Simulation summary

1. TiSHBr in R3m: HSE06+D3 computed band-gap energy 1.91 eV
2. 3R-GaSe, [11-20]–[1-100] shear strain: +3%: HISS computed band-gap energy 2.15 eV [measured: unstrained GaSe (R3m): band gap = 2.0 eV]
3. TaF2Cl2 in P2/c, at a pressure of 4.5 GPa: r2SCAN meta-GGA computed band-gap energy 0.00 eV
4. LaAlSeS in Pm: mTASK computed band-gap energy 1.54 eV
5. InGa2P3 in Cmc21: HSE06 hybrid DFT computed band-gap energy 2.02 eV
6. LaAg3Au in Imm2: mBEEF computed band-gap energy 0.00 eV
7. S in Cmme: DFT-LDA (remark: doubtful: it relaxed to a cell whose proportions differ from the given one's by over 8%) computed band-gap energy 0.82 eV [measured: S (Fddd): band gap = 2.6 eV (300 K)]
8. Cu2CdSnSeTe3 in Cm: N12 computed band-gap energy 0.00 eV
9. BeZn3Te4 in P-4m2, +2.4% biaxial (100) strain at constant perpendicular cell length: DD-RSH-CAM+SOC computed band-gap energy 2.38 eV
10. ZrSn7O16 in P1: HSE06 hybrid DFT computed band-gap energy 2.91 eV
11. GeSeSO8 in Cm: HSE06+D3 (remark: doubtful: it relaxed to a cell whose proportions differ from the given one's by over 8%) computed band-gap energy 5.23 eV
12. AgAuAl2O4 in P-6m2, superlattice with 1/1 periodicity: WC computed band-gap energy 0.47 eV
13. TaS2 in P-3m1, on the lattice of TaSe2: rVV10 computed band-gap energy 0.00 eV
14. Cd4Hg2Se2TeS3 in C2, at a pressure of 4 GPa: DSH+SOC computed band-gap energy 1.36 eV
15. SrVF6 in R-3m, +2% biaxial strain in the (11-20) plane: PBEsol+SOC computed band-gap energy 0.00 eV
16. ordered InP0.4As0.2Sb0.4 in R3m: TASK computed band-gap energy 0.00 eV
17. SrBi2ZrO6 in R3: HSE06 hybrid DFT computed band-gap energy 4.22 eV
18. Ca4Ir2PdPtZn2 in Cm: HSE06 hybrid DFT computed band-gap energy 0.00 eV
19. Ta2NiIrPt2Zn2 in C222: HSEsol computed band-gap energy 0.00 eV
20. NbAgRu in P63/mmc: HSE06 hybrid DFT computed band-gap energy 0.00 eV
21. Sn3PtS6Se2 in P3m1: HSE06+D3(BJ) computed band-gap energy 1.02 eV
22. YNbO4 in P2/c, at a pressure of 2.5 GPa: CAM-B3LYP computed band-gap energy 8.21 eV [measured: YNbO4 (monoclinic fergusonite, C2/c) at ambient pressure: band gap = 4.55 eV (powder, UV-vis diffuse reflectance)]
23. 2H-WSe2 in P63/mmc, -3% uniaxial strain along [0001], other dimensions held: TASK computed band-gap energy 1.19 eV [measured: unstrained WSe2 (P63/mmc): band gap = 1.2 eV (indirect)]
24. CdSnBr6 in R-3: DD-r²SCANH computed band-gap energy 2.63 eV
25. ordered Mg0.75Zn0.25O in Pmmm: GLLB-SC computed band-gap energy 5.44 eV
26. TaSnSi2CGe3 in Cm: HISS computed band-gap energy 0.00 eV
27. YAgS2 in P2/m: r2SCAN meta-GGA computed band-gap energy 2.35 eV
28. Ca3Zn3S4Te2 in P3m1: PBEsol+D3 (remark: doubtful: the gap is so narrow that the bands may be crossed or inverted) computed band-gap energy 0.07 eV
29. CsAgAu2Se2 in C2/m: HISS computed band-gap energy 2.52 eV
30. CaLaRhCu in Amm2: optB88-vdW computed band-gap energy 0.00 eV
31. YSH in P-6m2: HSE06 hybrid DFT computed band-gap energy 2.54 eV
32. MoNb2Al9 in Fmmm: r2SCAN meta-GGA computed band-gap energy 0.00 eV